DFT results

DFT-LDA gives Cd3STe3Zn (Pmm2) a computed smallest direct gap of 0.182 eV.
LMBJ gives GeO8Sn3 (Pmmm) a computed smallest direct gap of 2.909 eV.
HSEsol gives O2Te (Fdd2) (uniaxial [010] strain of +2%, laterally clamped) a computed smallest direct gap of 5.050 eV. In experiments on unstrained O2Te (alpha-O2Te (paratellurite), P41212), the smallest direct gap is 3.79 eV (powder, diffuse reflectance spectroscopy).
GW (G0W0 from HSE06) predicts that Ga2Mg3O6 (R3m) (under biaxial strain of -2.4% in the (0001) plane) has a computed smallest direct gap of 5.569 eV.
B3LYP predicts that GeSiC2 (R3m) has a computed smallest direct gap of 3.633 eV.
RS-DDH gives CdZn4S5 (R3m) a computed smallest direct gap of 2.943 eV. Measurements on CdZn4S5 (alloy, F-43m) find a band gap of 3.25 eV (film, 190 nm, optical absorption).
SCAN predicts that CsH2I4K (I422) (at a pressure of 1.5 GPa) has a computed smallest direct gap of 4.186 eV.
DD-r2SCANH gives MgSnO3 (Pnma) a computed smallest direct gap of 5.314 eV.
RS-DDH gives AsIn3S3 (Cm) (+3% [001] uniaxial strain) a computed smallest direct gap of 1.196 eV.
r2SCAN meta-GGA gives GeN8Si5 (F-43m) (-1.6% [111] uniaxial strain) a computed smallest direct gap of 3.857 eV.
HSE06 hybrid DFT gives Be2Zn2TeSe3 (Pm) (+2% biaxial strain in the (100) plane) a computed smallest direct gap of 2.279 eV, an energy relative to the unstrained cell of 7.254 meV/atom and a mean in-plane stress, positive in tension of 2.699 GPa.
HISS predicts that Cl3I (P-1) (at a pressure of 4 GPa) has a computed smallest direct gap of 3.149 eV.
vdW-DF-cx predicts that BaCa2S3 (P-3m1) has a computed smallest direct gap of 2.621 eV.
B1WC predicts that Al2As2BSb (Pm) has a computed smallest direct gap of 1.757 eV.
rMS-RPBEl gives B4P3Sb (P3m1) (remark: doubtful: the gap is so narrow that the bands may be crossed or inverted) a computed smallest direct gap of 1.298 eV.
B3LYP gives MgZn5O6 (P-3m1) (+0.5% uniaxial strain along [0001]) a computed smallest direct gap of 3.507 eV.